Simulation summary

HSE03 gives triclinic ordered BeSnP₁.₅Sb₀.₅ in P1 a calculated band gap of 0.84 eV.
HSE predicts that the (101) surface of Nb5WMn4 in P4/mmm (6.0 Å film) has a calculated band gap of 0.00 eV.
r²SCAN+rVV10 gives the (11-20) surface of K2MgCoH6 in P-3m1 (11.5 Å film) a calculated band gap of 0.00 eV.
As measured, bulk LaNbO4 (monoclinic fergusonite, C2/c) has a band gap of 4.35 eV (powder, UV-vis diffuse reflectance). HSE predicts that the (110) facet of monoclinic lanthanum niobate (14.6 Å film) has a calculated band gap of 5.33 eV.
HSE gives a (100) film of LaIrSn3 (about 10 Å thick (on the ordered crystal's own axes), with Ge for the outermost Sn) a calculated band gap of 0.00 eV.
HSE predicts that cubic cesium rubidium chromium fluoride Cs₂RbCrF₆ in Fm-3m has a calculated band gap of 5.96 eV.
r²SCAN predicts that the (111) facet of cubic rubidium manganese iodide Rb₂MnI₆ in Fm-3m (19.2 Å film) has a calculated band gap of 0.00 eV.
GGA-PBEsol gives the (110) surface of Heusler TiNi2Ga in Fm-3m (8.2 Å film) a calculated band gap of 0.00 eV.
r²SCAN predicts that the (0001) facet of rhombohedral Ta-Nb compound Ta₄Nb₃ in R-3m (19.8 Å film) has a calculated band gap of 0.00 eV.
HSE12s gives a (001)-cut slab of ferrous fluoride (about 10 Å thick, with Br for the outermost F) a calculated band gap of 4.06 eV.
WC gives orthorhombic platinum nickel germanide Pt₅NiGe₃ in Amm2 a calculated band gap of 0.00 eV.
GGA-PBEsol predicts that CdZn2STe2 in C222 has a calculated band gap of 0.00 eV.
HSE12s predicts that the (110) surface of Au2AgZn in P4/mmm (6.3 Å film) has a calculated band gap of 0.00 eV.
GGA-PBEsol gives the (100) surface of Au2Cu8Si in C2/m (19.0 Å film) a calculated band gap of 0.00 eV.
r²SCAN gives the (010) facet of monoclinic Pt-In compound Pt₅In in C2/m (8.5 Å film) a calculated band gap of 0.00 eV.
optB86b-vdW predicts that In5As4Sb in Imm2 has a calculated band gap of 0.00 eV.
HSE predicts that a (10-10)-cut slab of silver thallium vanadium chloride AgTl₂VCl₆ (about 12 Å thick (on the ordered crystal's own axes), with I for the outermost Cl) (remark: doubtful) has a calculated band gap of 2.11 eV.
GGA-PBEsol gives the (10-10) surface of Zr6Ga2Al in P-62m (13.0 Å film) a calculated band gap of 0.00 eV.
rev-vdW-DF2 gives the (110) surface of ZnAl in P4/mmm (7.9 Å film) a calculated band gap of 0.00 eV.
HSE predicts that the (001) facet of cubic WSTe in F-43m (15.2 Å film) has a calculated band gap of 0.00 eV.
QSGW predicts that Ge3SiO8 in P2/m has a calculated band gap of 6.19 eV.
vdW-DF-cx predicts that the (010) facet of orthorhombic NbHf₃CN₂ in Imm2 (4.5 Å film) has a calculated band gap of 0.00 eV.
r²SCAN predicts that orthorhombic Ra-Zn-Bi compound Ra₂ZnBi₂ in Ibam has a calculated band gap of 0.65 eV.
PBE0-1/3 predicts that orthorhombic potassium lithium arsenide KLi₂As in Pmmn has a calculated band gap of 2.48 eV.
HSE predicts that a (110)-cut slab of Sc-Au-Ag-Ga compound ScAuAgGa (about 9 Å thick, with Zn for the outermost Ag) has a calculated band gap of 0.00 eV.
HSE gives the (010) facet of orthorhombic mercury zinc telluride HgZn₂Te₃ in Imm2 (6.6 Å film) a calculated band gap of 2.04 eV.
As measured, Y2O3 (Ia-3) has a band gap of 5.6 eV (approximate value). MN12-SX gives Gd2S3-type Y2O3 in Pnma a calculated band gap of 4.44 eV.
In the lab, NbPt (phase not stated) shows a band gap of 0 eV (a metal, no gap). GAM gives orthorhombic Nb-Pt compound NbPt in Pmma a calculated band gap of 0.00 eV.
DFT-LDA gives monoclinic Cd₂MgSTeSe in C2/c a calculated band gap of 0.00 eV.
GGA-PBEsol predicts that the (001) facet of orthorhombic strontium niobium oxide SrNbO₃ in Pnma (11.3 Å film) has a calculated band gap of 0.00 eV.
HSEsol gives monoclinic Cd₃S₂O in Cc a calculated band gap of 1.45 eV.
HSE predicts that the (110) facet of tetragonal Nb-Ru-Rh-Al compound NbRu₂RhAl₂ in P4mm (4.3 Å film) has a calculated band gap of 0.00 eV.